Computed values

Sc2Ta3Ir5 (P2_1/m)
functional: r²SCAN
ΔHf: -0.81 eV per atom

CuBi (Cmcm)
functional: optB86b-vdW
net magnetization: 0.00 Bohr magnetons per atom

Bi2O3 (C2/c)
functional: r²SCAN
K0: 61 GPa
lab value: Bi2O3 (alpha, monoclinic, P21/c): bulk modulus 85.4 GPa (powder, 300 K, high-pressure synchrotron XRD)

Sc4CS3 (Pnnm)
functional: r²SCAN
ΔHf: -1.87 eV per atom

Cu2GaGe (R-3m)
functional: r²SCAN
ΔHf: 0.03 eV per atom

1T-CoSe2 (0001) surface, NSP calculation
functional: r2SCAN+rVV10
E_surf: 0.36 J/m2

Co3Si (0 1 0) surface (Cmcm)
functional: r²SCAN
vacuum work function: 4.66 eV

InTaS4 (P21)
functional: r2SCAN+rVV10
density: 5.09 g/cm3
energy above the lowest-energy combination of other phases: 324 meV atom⁻¹
E_coh: 4.50 eV per atom
DOS at the Fermi level: 0.02 per eV per atom

InTiF4 (P2_1)
functional: r2SCAN+U
remark: the magnetic order is undecided
highest magnetic moment on any atom: 0.72 μB
magnetisation μ0M: 0.11 T
energy of the lowest non-ferromagnetic order relative to the ferromagnetic state: 0.0 meV per magnetic atom

Bi2Ni2O5 (I4/mmm)
functional: r2SCAN+U+rVV10
remark: without spin-orbit coupling
computed Eg: 0.00 eV

ScTi2Mn (Immm)
functional: r²SCAN
atomic volume: 18.3 Å3/atom

ScAlSiO5 (P2_1/c)
functional: r²SCAN
atomic volume: 12.7 Å3/atom

KNaTiF6 (Pna2_1)
functional: r²SCAN
ΔHf: -3.50 eV per atom

Li3MnAl2NbO7 (R3m)
functional: r2SCAN+U
atomic volume: 9.0 Å3/atom

FePtInO5 (P1)
functional: r2SCAN+U
atomic volume: 11.2 Å3/atom

Mg2MnWN4 (P2_1/m)
functional: r²SCAN
ΔHf: -0.84 eV per atom

Ge2IrO6 (P4_2/mnm)
functional: r²SCAN
K0: 263 GPa

Sc3MgSi (P4/nmm)
functional: r²SCAN
remark: the magnetic order is undecided
highest magnetic moment on any atom: 0.12 μB
magnetisation μ0M: 0.04 T
magnitude of the spin polarization at the Fermi level: 21 %
energy of the lowest non-ferromagnetic order relative to the ferromagnetic state: 3 meV per magnetic atom

YGaO2 (R-3m)
functional: r2SCAN+rVV10
atomic volume: 15.3 Å3/atom

RbBC8 (Ama2), (100) surface
functional: r2SCAN+rVV10
E_surf: 0.36 J/m2

BaO (P-4b2)
functional: r²SCAN
density: 4.53 g/cm3
E_coh: 4.95 eV per atom
lab value: BaO (Fm-3m): cohesive energy 983 kJ/mol (298 K, standard enthalpy of atomisation); BaO (halite, Fm-3m): density 6.09 g/cm³ (calculated from molar volume)

Sc5Sb3Te12 (C2/m), NSP calculation
functional: r2SCAN+rVV10
density: 5.64 g/cm3
E_coh: 3.90 eV per atom

V4CP2 (P-62m)
functional: r²SCAN
density: 5.63 g/cm3
energy above the lowest-energy combination of other phases: -5 meV atom⁻¹
E_coh: 5.58 eV per atom
DOS at the Fermi level: 0.71 per eV per atom

Fr4MnCl6 (I4/mmm)
functional: r2SCAN+U+rVV10
shear modulus μ: 7 GPa
elastic modulus (E): 18 GPa